{"compound": "hexagonal lanthanum titanium antimonide (La3TiSb5)", "space_group": "P63/mcm", "system": "Mg-on-Ti substitution, 1-in-4 replacement", "method": "hybrid DFT (HSE06)", "average DOS within approximately ±0.4 eV of the Fermi level [states/eV per atom]": 0.283}
{"compound": "monoclinic yttrium zirconium antimonide (Y5ZrSb6)", "space_group": "C2/m", "system": "neutral Y self-interstitial, supercell size: 36 atoms", "method": "MGGAC", "average DOS within approximately ±0.4 eV of the Fermi level [states/eV per atom]": 0.403}
{"compound": "orthorhombic intermetallic TaRuPtPd", "space_group": "Pmmm", "system": "neutral Ru-on-Ta antisite defect, supercell size: 32 atoms", "method": "hybrid DFT (HSE06)", "average DOS within approximately ±0.4 eV of the Fermi level [states/eV per atom]": 0.600}
{"compound": "hexagonal intermetallic Mg4IrNiIn2", "space_group": "P-6m2", "system": "Al-on-Mg substitution (next to 3 In, 3 Ir, 4 Mg and 1 Ni), with 6.25% aluminum", "method": "vdW-DF3-opt2", "average DOS within approximately ±0.4 eV of the Fermi level [states/eV per atom]": 0.448}
{"compound": "paramontroseite vanadium(IV) oxide", "system": "Pb-on-vanadium substitution, with 12.5% lead", "method": "DFT-PBEsol", "average DOS within approximately ±0.4 eV of the Fermi level [states/eV per atom]": 0.471, "spin polarization near the Fermi level [%]": 68.36, "net μ_spin per cell [μ_B]": 5, "highest spin moment of any atom [μ_B]": 0.824}
{"compound": "MnAl2", "space_group": "Fddd", "system": "Si substituting for Al, 25% Si", "method": "DFT-PBEsol", "average DOS within approximately ±0.4 eV of the Fermi level [states/eV per atom]": 0.536, "spin polarization near the Fermi level [%]": -53.84, "net μ_spin per cell [μ_B]": 1, "highest spin moment of any atom [μ_B]": 0.645}
{"compound": "orthorhombic titanium hafnium niobium oxide (TiHf2NbO8)", "space_group": "Cmm2", "method": "DFT (r2SCAN)", "average DOS within approximately ±0.4 eV of the Fermi level [states/eV per atom]": 0.250, "spin polarization near the Fermi level [%]": 71.89, "highest spin moment of any atom [μ_B]": 0.532}
{"compound": "GdOs2Si2", "space_group": "I4/mmm", "method": "DFT-PBEsol", "average DOS within approximately ±0.4 eV of the Fermi level [states/eV per atom]": 0.601, "spin polarization near the Fermi level [%]": -8.08, "highest spin moment of any atom [μ_B]": 7.006}
{"compound": "tetragonal cobalt hafnium silicide (Co2HfSi2)", "space_group": "I4/mmm", "method": "LDA (VWN)", "average DOS within approximately ±0.4 eV of the Fermi level [states/eV per atom]": 0.565}
{"compound": "fluorite-type PtAl2", "space_group": "Fm-3m", "system": "Lu substituting for Pt, 1 in 16", "method": "r2SCAN+SOC", "average DOS within approximately ±0.4 eV of the Fermi level [states/eV per atom]": 0.364}
{"compound": "tetragonal intermetallic MgIn4Ga4", "space_group": "I4/mmm", "system": "neutral H in an interstitial position, supercell size: 27 atoms", "method": "DFT (r2SCAN)", "average DOS within approximately ±0.4 eV of the Fermi level [states/eV per atom]": 0.375}
{"compound": "cubic Laves phase TaCr2", "method": "rMS-RPBEl", "average DOS within approximately ±0.4 eV of the Fermi level [states/eV per atom]": 0.990}
{"compound": "cubic intermetallic NbNiCuAl", "space_group": "F-43m", "system": "neutral Al-on-Nb antisite defect, supercell size: 32 atoms", "method": "r2SCAN+rVV10", "average DOS within approximately ±0.4 eV of the Fermi level [states/eV per atom]": 0.421}
{"compound": "Au2Ag2GaSn7", "space_group": "P1", "system": "far pair", "method": "hybrid DFT (HSE06)", "average DOS within approximately ±0.4 eV of the Fermi level [states/eV per atom]": 0.365}
{"compound": "rhombohedral intermetallic TiCuAl5", "space_group": "R3m", "system": "Sn-on-Al substitution (site 4 of 5), 1-in-20 replacement", "method": "vdW-DF3-opt2", "average DOS within approximately ±0.4 eV of the Fermi level [states/eV per atom]": 0.587}
{"compound": "tetragonal intermetallic CaIr2Zn4", "space_group": "I4/mmm", "method": "DFT-PBEsol", "average DOS within approximately ±0.4 eV of the Fermi level [states/eV per atom]": 0.548}
{"compound": "tetragonal zirconium niobium silicide (Zr2NbSi2)", "space_group": "P4/mbm", "method": "hybrid DFT (HSE06)", "average DOS within approximately ±0.4 eV of the Fermi level [states/eV per atom]": 0.374}
{"compound": "Mn2IrPtSn2", "space_group": "P-4m2", "method": "DFT (r2SCAN)", "average DOS within approximately ±0.4 eV of the Fermi level [states/eV per atom]": 0.607, "spin polarization near the Fermi level [%]": -24.31, "shear modulus (VRH average) [GPa]": 34.22, "E_VRH [GPa]": 93.81, "highest spin moment of any atom [μ_B]": 4.126, "Hill-averaged Poisson ratio": 0.371, "measured": "MnPt0.5Ir0.5Sn (alloy, cubic half-Heusler, F-43m): ordered moment 3.17 μB (for Mn, 2 K, powder neutron diffraction)"}
{"compound": "monoclinic Sc6GeSe2S3", "space_group": "C2/m", "system": "Lu-on-Sc substitution (site 2 of 2), 1-in-18 replacement", "method": "DFT-PBEsol", "average DOS within approximately ±0.4 eV of the Fermi level [states/eV per atom]": 0.436}
{"compound": "orthorhombic intermetallic Ta3Cu2AuZn6", "space_group": "Cmmm", "method": "AM05", "average DOS within approximately ±0.4 eV of the Fermi level [states/eV per atom]": 0.369}
{"compound": "rhombohedral LaNiO3", "system": "Pb-on-Ni substitution, 1-in-8 replacement", "method": "DFT-PBEsol", "average DOS within approximately ±0.4 eV of the Fermi level [states/eV per atom]": 0.336}
{"compound": "trigonal TiPt2S2Se4", "space_group": "P-3m1", "method": "optB88-vdW", "average DOS within approximately ±0.4 eV of the Fermi level [states/eV per atom]": 0.356}
{"compound": "orthorhombic strontium zinc germanide (Sr4Zn3Ge)", "space_group": "Pmm2", "method": "SOGGA11", "average DOS within approximately ±0.4 eV of the Fermi level [states/eV per atom]": 0.732}
{"compound": "Nb2V3Rh", "space_group": "P63/mmc", "method": "MS-PBEl", "average DOS within approximately ±0.4 eV of the Fermi level [states/eV per atom]": 1.020}